Benchmark for TmOCl (R-3m)

Formation energy. Calculations give -3.568 eV/atom with r2SCAN+D4, -3.588 eV/atom with r2SCAN+rVV10, -3.384 eV/atom with vdW-DF3-opt2 and -3.325 eV/atom with vdW-DF-cx. Experiment gives -990 kJ/mol, or -3.42 eV/atom (formation enthalpy, powder, average of published experimental values) and -994.6 kJ/mol, or -3.436 eV/atom (formation enthalpy, powder, 298 K, oxide melt drop solution calorimetry).